First-principles data

ScGe2SbTe5 (space group P3m1), +3% biaxial strain in the (0001) plane by rev-vdW-DF2 -> a-axis lattice constant 4.342 Å, lattice constant c 16.63 Å, density 5.810 g/cc, average distance from each atom to its closest neighbor 2.962 Å, minimum first-shell distance around Ge 2.943 Å, first-shell Ge bond distance (max.) 3.141 Å
GeO8Si2Sn (space group Cmm2) by DFT-PBEsol -> a-axis lattice constant 6.139 Å, b 6.275 Å, lattice constant c 5.773 Å, density 5.607 g/cc, average distance from each atom to its closest neighbor 1.819 Å
Hf3ZrO8 (hafnium zirconium oxide) (space group Pmm2), +1% uniaxial strain along [010] by DFT-PBE -> a-axis lattice constant 3.576 Å, b 7.265 Å, lattice constant c 5.238 Å, density 9.210 g/cc, average distance from each atom to its closest neighbor 2.066 Å, minimum first-shell distance around O 2.058 Å
Fe8PtNi3 intermetallic (space group P-3m1), +1.5% uniaxial strain along [0001] by DFT-PBEsol -> a-axis lattice constant 2.534 Å, lattice constant c 25.20 Å, density 9.691 g/cc, average distance from each atom to its closest neighbor 2.506 Å, minimum first-shell distance around Fe 2.497 Å, first-shell Fe bond distance (max.) 2.703 Å
SnGeSb4Te8 (space group P2/m), -0.75% uniaxial strain along [100] by rev-vdW-DF2 -> a-axis lattice constant 7.464 Å, b 4.333 Å, lattice constant c 14.01 Å, density 6.333 g/cc, average distance from each atom to its closest neighbor 3.028 Å, minimum first-shell distance around Sb 3.015 Å
CuSe (copper selenide) (space group Cmcm), +1.6% biaxial strain in the (001) plane by DFT-PBEsol -> a-axis lattice constant 3.925 Å, b 7.120 Å, density 6.103 g/cc, average distance from each atom to its closest neighbor 2.365 Å, minimum first-shell distance around Se 2.309 Å, first-shell Se bond distance (max.) 2.458 Å [measured: unstrained CuSe (klockmannite, P63/mmc): density 6.122 g/cm³ (298 K, X-ray density)]
AlGaInO6Sc (space group R3), -1.5% biaxial strain in the (0001) plane by DFT-PBEsol -> a-axis lattice constant 5.091 Å, lattice constant c 13.93 Å, density 5.616 g/cc, average distance from each atom to its closest neighbor 1.952 Å, minimum first-shell distance around In 2.070 Å, first-shell In bond distance (max.) 2.270 Å
HfZrO4 (space group Pmmn), +3% uniaxial strain along [010] by DFT-PBE -> a-axis lattice constant 3.716 Å, b 3.545 Å, lattice constant c 10.48 Å, density 8.026 g/cc, average distance from each atom to its closest neighbor 2.075 Å, minimum first-shell distance around Zr 2.060 Å
Ga3NPAs (space group P3m1), -1.2% biaxial strain in the (11-20) plane by DFT-PBE -> a-axis lattice constant 3.718 Å, lattice constant c 9.122 Å, density 4.949 g/cc, average distance from each atom to its closest neighbor 2.188 Å, minimum first-shell distance around N 1.964 Å, first-shell N bond distance (max.) 2.241 Å
Mg2CdFeO4 (space group P4/mmm), at 2.5 GPa by DFT-PBEsol -> a-axis lattice constant 3.970 Å, lattice constant c 5.768 Å, density 5.130 g/cc, average distance from each atom to its closest neighbor 2.102 Å, minimum first-shell distance around Mg 2.452 Å, first-shell Mg bond distance (max.) 2.455 Å
BKNiO3 (space group P2_12_12_1) by PBE+U -> a-axis lattice constant 6.869 Å, b 6.879 Å, lattice constant c 6.883 Å
TaSbO5 (space group Pm), at 12 GPa by DFT (LDA) -> a-axis lattice constant 3.699 Å, b 3.647 Å, lattice constant c 6.273 Å, density 7.664 g/cc, average distance from each atom to its closest neighbor 1.906 Å
HgZn3Te4 (space group Amm2), -2% uniaxial strain along [010] by DFT-PBEsol -> a-axis lattice constant 4.372 Å, b 8.568 Å, lattice constant c 12.51 Å, density 6.430 g/cc, average distance from each atom to its closest neighbor 2.643 Å, minimum first-shell distance around Hg 2.768 Å
V2FeB2 (vanadium iron boride) (space group Pmc2_1) by DFT-PBE -> a-axis lattice constant 3.058 Å, b 5.541 Å, lattice constant c 5.561 Å
GdRu2Ge2 (gadolinium ruthenium germanide) (space group I4/mmm), +1% biaxial strain in the (001) plane by DFT-PBEsol -> a-axis lattice constant 4.254 Å, lattice constant c 9.754 Å, density 9.494 g/cc, average distance from each atom to its closest neighbor 2.585 Å, minimum first-shell distance around Gd 3.236 Å, first-shell Gd bond distance (max.) 3.597 Å [measured: unstrained GdRu2Ge2 (I4/mmm): a = 4.232, c = 9.88 Å (single crystal, 300 K, single-crystal X-ray diffraction)]
As2Cl12Cs4Mg (space group R-3m) by DFT-PBEsol -> a-axis lattice constant 7.301 Å, lattice constant c 35.53 Å, density 3.436 g/cc, average distance from each atom to its closest neighbor 2.649 Å, minimum first-shell distance around As 2.324 Å, first-shell As bond distance (max.) 2.324 Å
marcasite-type P2Ru (space group Pnnm), at 12 GPa by DFT-PBEsol -> a-axis lattice constant 5.043 Å, b 5.792 Å, lattice constant c 2.797 Å, density 6.626 g/cc, average distance from each atom to its closest neighbor 2.234 Å, minimum first-shell distance around Ru 2.299 Å [measured: P2Ru (Pnnm): a = 5.117, b = 5.891, c = 2.871 Å (diffraction, on the paper's own axes); P2Ru (loellingite, Pnnm) at ambient pressure: density 6.26 g/cm³ (298 K)]
Pb2Bi2Te5 (lead bismuth telluride) (space group P-3m1) by rev-vdW-DF2 -> a-axis lattice constant 4.487 Å, lattice constant c 18.20 Å, density 7.694 g/cc, average distance from each atom to its closest neighbor 3.096 Å [measured: a = 4.42, c = 17.86 Å; Pb2Bi2Te5 (Pb2Bi2Se5 type, P-3m1): density 8.1 g/cm³ (film, from lattice parameters, electron diffraction)]
Co3Pt2Pd intermetallic (space group P4/mmm), +0.8% uniaxial strain along [110] by DFT-PBEsol -> a-axis lattice constant 2.656 Å, lattice constant c 10.95 Å, density 14.48 g/cc, average distance from each atom to its closest neighbor 2.608 Å, minimum first-shell distance around Co 2.606 Å, first-shell Co bond distance (max.) 2.656 Å
Ge3Si5 (space group P-43m) by DFT-PBEsol -> a-axis lattice constant 5.512 Å, density 3.553 g/cc, average distance from each atom to its closest neighbor 2.375 Å, minimum first-shell distance around Ge 2.395 Å, first-shell Ge bond distance (max.) 2.395 Å
AgFeO6Si2 (space group C2/c) by PBE+U -> a-axis lattice constant 9.887 Å, b 9.046 Å, lattice constant c 5.405 Å, ∠(a, c) of the conventional cell 107.4 deg
AsGa3Sb2 (space group Imm2), -2.4% uniaxial strain along [100] by DFT-PBE -> a-axis lattice constant 4.189 Å, b 12.86 Å, lattice constant c 6.107 Å, density 5.325 g/cc, average distance from each atom to its closest neighbor 2.550 Å, minimum first-shell distance around Ga 2.494 Å
N2SiZn (space group R3m) by DFT-PBEsol -> a-axis lattice constant 3.059 Å, lattice constant c 15.49 Å, density 4.821 g/cc, average distance from each atom to its closest neighbor 1.779 Å
GeO2Zn (space group C2/m), at 6 GPa by rev-vdW-DF2 -> a-axis lattice constant 4.353 Å, b 4.226 Å, lattice constant c 9.798 Å, density 6.272 g/cc, average distance from each atom to its closest neighbor 2.032 Å, minimum first-shell distance around Zn 2.092 Å
HfWTi2O8 (hafnium tungsten titanium oxide) (space group Pmmm) by DFT-PBEsol -> a-axis lattice constant 3.015 Å, b 6.599 Å, lattice constant c 6.736 Å, density 7.263 g/cc, average distance from each atom to its closest neighbor 1.981 Å
FeNbO4 (space group Cmmm), -2% biaxial strain in the (001) plane by DFT-PBEsol (remark: not the ground state) -> a-axis lattice constant 6.398 Å, b 6.565 Å, lattice constant c 3.069 Å, density 5.481 g/cc, average distance from each atom to its closest neighbor 1.967 Å, minimum first-shell distance around Nb 1.940 Å
Co4HfZrSi4 (space group C2/m), +1% biaxial strain in the (010) plane by DFT-r2SCAN -> a-axis lattice constant 10.37 Å, b 3.681 Å, lattice constant c 7.491 Å, density 7.691 g/cc, average distance from each atom to its closest neighbor 2.355 Å, minimum first-shell distance around Zr 2.880 Å
NbVW2Ge4Si4 (space group Pmmm) by DFT-PBE -> a-axis lattice constant 4.641 Å, b 4.652 Å, lattice constant c 8.136 Å, density 8.645 g/cc, average distance from each atom to its closest neighbor 2.649 Å, minimum first-shell distance around W 2.652 Å
Ga2AlAs3 (gallium aluminum arsenide) (space group I-4m2) by DFT-PBE -> a-axis lattice constant 4.067 Å, lattice constant c 17.18 Å, density 4.572 g/cc, average distance from each atom to its closest neighbor 2.485 Å, minimum first-shell distance around Al 2.481 Å, first-shell Al bond distance (max.) 2.481 Å
SSeSn (space group P3m1), +2.4% biaxial strain in the (0001) plane by r2SCAN+D3(BJ) -> a-axis lattice constant 3.833 Å, lattice constant c 29.77 Å, density 5.037 g/cc, average distance from each atom to its closest neighbor 2.658 Å, minimum first-shell distance around Sn 2.619 Å, first-shell Sn bond distance (max.) 2.714 Å
HfMoC (space group P3m1) by DFT-PBEsol -> a-axis lattice constant 3.109 Å, lattice constant c 4.962 Å, density 11.46 g/cc, average distance from each atom to its closest neighbor 2.169 Å
Pb2TiRuO6 (lead titanium ruthenium oxide) (space group I4/m), +1.6% uniaxial strain along [001] by DFT-r2SCAN -> a-axis lattice constant 5.533 Å, lattice constant c 8.040 Å, density 8.895 g/cc, average distance from each atom to its closest neighbor 2.110 Å, minimum first-shell distance around O 1.957 Å, first-shell O bond distance (max.) 2.012 Å